DFT results

monoclinic AgBi2BrS3 (No. 11), -1.2% [100] uniaxial strain
functional: DFT-LDA
computed min. direct gap: 1.101 eV

orthorhombic Mg3O4Zn (No. 65), -1.6% [010] uniaxial strain
functional: HSE06@PBE
computed min. direct gap: 5.082 eV

hexagonal tin monocarbide (SnC) (No. 186)
functional: HSE06@PBE
computed min. direct gap: 1.595 eV

tetragonal Cs2GeI6Sn (No. 83), -1% [100] uniaxial strain
functional: HSE06@PBE
computed min. direct gap: 0.646 eV
experimental value: Cs2GeI6Sn (alloy, R3m): band gap = 1.5 eV (film, optical absorption)

orthorhombic MoSe8W3 (No. 25), +2.4% [010] uniaxial strain
functional: HSE06@PBE
computed min. direct gap: 1.518 eV

Hf2S5SeTi, 2D form, at the lattice parameters of Hf2ZrS5Se
functional: WC
computed min. direct gap: 0.495 eV

ZnTiO3 (R3c), on the lattice of ZnZrO3
functional: DFT (PBEsol)
computed min. direct gap: 3.195 eV
experimental value: unstrained ZnTiO3 (R-3): band gap = 3.06 eV

Hg4GaVO8 (F222), +1.8% shear strain between [001] and [010]
functional: PBE+D3(BJ)
computed min. direct gap: 0.857 eV

zinc-blende InAs (F-43m), +1.2% biaxial strain in the (111) plane
functional: B3PW91
remark: doubtful: the step to a band edge, which was taken from another method's bands, may not hold here
computed min. direct gap: 0.428 eV
experimental value: unstrained InAs (cubic, F-43m): band gap = 0.36 eV (300 K)

ReO3-type tungstic oxide
functional: DFT (PBEsol)
computed min. direct gap: 1.619 eV
experimental value: WO3 (P21/c): smallest direct gap = 3.5 eV (direct optical gap, photoelectrochemical)

rutile HfO2 (P42/mnm), -3% biaxial strain in the (001) plane
functional: HSE06@PBE
computed min. direct gap: 5.780 eV
experimental value: unstrained HfO2 (phase not stated): smallest direct gap = 5.9 eV

orthorhombic BaO6SnZr2 (No. 25), under biaxial strain of -2.4% in the (010) plane
functional: HSE06@PBE
computed min. direct gap: 4.099 eV

hexagonal BeLa2SSb2 (No. 187)
functional: r2SCAN+rVV10
computed min. direct gap: 0.677 eV

alpha-cesium tin triiodide, under biaxial strain of -0.8% in the (111) plane
functional: B3PW91
computed min. direct gap: 1.099 eV

SnSiO4 (P2), +1% uniaxial strain along [010]
functional: HSE06@PBE
computed min. direct gap: 4.064 eV

zinc-blende cadmium(II) sulfide (No. 216), under biaxial strain of +2% in the (001) plane
functional: PBE0
computed min. direct gap: 2.361 eV
experimental value: unstrained CdS (sphalerite, F-43m): band gap = 2.42 eV (298 K)

MgZnO2 (P3m1), +3% uniaxial strain along [11-20], other dimensions held
functional: RPBE+D3
computed min. direct gap: 1.754 eV
experimental value: MgZnO2 (alloy, P63mc): band gap = 4.5 eV (film)

GaAlBP3 (P3m1)
functional: HSE06@PBE
computed min. direct gap: 1.491 eV

paraelectric lithium metatantalate, -2% [0001] uniaxial strain
functional: DFT (r2SCAN)
computed min. direct gap: 3.834 eV
experimental value: unstrained LiTaO3 (R3c): smallest direct gap = 4.9 eV (298 K)

orthorhombic Al3As2Sb (No. 44), ε = +2% along [010], all other strain components zero
functional: DFT (PBEsol)
computed min. direct gap: 0.938 eV

rhombohedral GeSi3 (No. 160)
functional: GW (G₀W₀@PBE)
computed min. direct gap: 1.694 eV

cubic AgAsI6Tl2 (No. 225), external pressure of 2 GPa
functional: HSE06@PBE
computed min. direct gap: 1.846 eV

cubic hafnium(IV) selenide (HfSe2) (No. 205)
functional: hybrid DFT (HSE06)
remark: doubtful: the step to a band edge, which was taken from another method's bands, may not hold here
computed min. direct gap: 0.817 eV
experimental value: HfSe2 (1T, P-3m1): smallest direct gap = 2.02 eV (reflectivity)

tetragonal barium triselenide (BaSe3) (No. 113), -3% [100] uniaxial strain
functional: hybrid DFT (HSE06)
computed min. direct gap: 1.688 eV
experimental value: unstrained BaSe3 (P-421m): smallest direct gap = 1.7 eV (powder, optical absorption edge)